Rb3SiF7 (P4/mbm): theory against experiment

### Volume
| source | value | notes |
|---|---|---|
| r2SCAN | 16.44 Å³/atom | calculated |
| PBE0 | 17.12 Å³/atom | calculated |
| experiment | 16.77 Å³/atom | diffraction |